At the rev-vdW-DF2 level, Cu2HgTiS4 [I-42m] (remark: doubtful: it includes the strain energy of another functional's geometry) shows a ΔHf of -0.67 eV per atom.
According to PET-OMat-S (machine-learned potential), BeNi2Si [P4/mmm] has an average volume per atom of 10.0 Å3/atom.
At the HISS level, MnSiN2 [P63/mmc] (remark: not the ground state; doubtful) shows a calculated band gap Eg of 0.35 eV. In experiments on MnSiN2 (Pna21), the band gap is 3.5 eV (powder, diffuse reflectance).
At the PBEsol level, NaSrHfNbO6 [F-43m] (+1% biaxial strain in the (001) plane) shows a calculated band gap Eg of 2.43 eV.
At the MACE-MPA-0 (machine-learned potential) level, Sn3Pb2Si3 [P3m1] shows a c44 of 15.47 GPa, a ν_VRH of 0.338, a longitudinal sound velocity vl (polycrystalline) of 3.507 km s⁻¹, a vt (polycrystal) of 1.734 km s⁻¹ and a θD^el of 185.0 K.
According to PET-MAD-S 1.6 (machine-learned potential), K2Au2SnTe4 [C222] (remark: without LO-TO splitting) has a top zone-centre optical mode of 177 cm-1.
According to LDA, β-CuCNS [P63mc] has an average volume per atom of 15.9 Å3/atom. Experiment gives CuCNS (Pbca) a volume of 16.53 Å³/atom (diffraction).
At the r²SCAN level, WRu8 [I4/mmm] shows a theoretical density of 13.25 g cm⁻³, a mean nearest-neighbor separation of 2.672 Å, an a-axis length of 8.089 Å, a unit cell dimension c of 3.801 Å and a mean distance d_avg of the 12 nearest atoms from the W site of 2.707 Å.
According to r²SCAN, Gd2AgZn [P4/mmm] has a DOS near EF (about ±0.2 eV) of 0.723 states/eV per atom, a mean Fermi velocity ⟨vF⟩ of 3.492 10⁵ m/s, a degree of spin polarisation around EF of 17.21 % and a largest on-site spin moment of 6.949 Bohr magnetons.
According to LDA, C12H11Cl3CoN6 [P-1] has a magnetic moment per atom of 0.09 μ_B/atom.
According to r2SCAN+D3(BJ), C9H5N [P-1] has a calculated smallest direct gap of 3.161 eV.
At the r²SCAN level, Heusler LuNi2Sn shows a c44 of 52.22 GPa, a ν_VRH of 0.341, a longitudinal sound velocity vl (polycrystalline) of 4.269 km s⁻¹, a vt (polycrystal) of 2.099 km s⁻¹ and a θD^el of 278.8 K.
At the PBEsol level, Ti4VGe3 [I4/mcm] shows a DOS near EF (about ±0.4 eV) of 0.876 states/eV per atom.
According to MACE-MPA-0 (machine-learned potential), Sc4PtPd2Zn [R-3m] has a Hill shear modulus of 38.56 GPa, a Hill Young's modulus EH of 101.9 GPa, a c11 of 150.5 GPa, a c12 of 69.93 GPa, a c13 of 63.15 GPa and a c33 of 160.0 GPa.
According to PET-OMat-S+D3(BJ) (machine-learned potential), CoSi4O10 [P4/ncc] has an average volume per atom of 13.3 Å3/atom.
At the HSE06 level, GeBi4STe6 [P-3m1] shows a calculated band gap Eg of 0.77 eV.
According to HSE06, KAgCl3 [R-3c] (-0.8% biaxial strain in the (0001) plane) has a calculated band gap Eg of 0.00 eV.
At the LDA level, C10F4N4S4 [P21/c] (on the lattice of C10H4N4S4) (remark: doubtful) shows an orientationally averaged effective hole mass (harmonic average) of 1.727 m₀.
At the EAM (force field) level, TaPt6Pb [Amm2] (-1% biaxial strain in the (100) plane) (remark: doubtful: it relaxed to a cell whose proportions differ from the given one's by over 8%) shows a mean biaxial stress (tension positive) of -0.506 GPa.
At the TM level, LiLuS2 [R-3m] shows an average volume per atom of 18.7 Å3/atom.
At the LAK level, hexagonal Mn3Ge [P63/mmc] shows a DOS near EF (about ±0.2 eV) of 0.660 states/eV per atom, a degree of spin polarisation around EF of -38.87 % and a largest on-site spin moment of 3.627 Bohr magnetons. Measurements on Mn3Ge (P63/mmc) find an ordered moment of 2.4 μB (D0_19, for Mn, 77 K, composition Mn3.4Ge).
At the PBEsol+SOC level, Pt2Co5Cu [Cmmm] shows a magnetic moment per atom of 1.11 μ_B/atom.
According to r²SCAN, Pd4CuIn5 [P3m1] (+1% biaxial strain in the (0001) plane) has a strain along the (0001) plane normal of -1.369 %.
According to SCAN, NbC [P-6m2] has a DOS near EF (about ±0.2 eV) of 0.800 states/eV per atom and a mean Fermi velocity ⟨vF⟩ of 3.683 10⁵ m/s.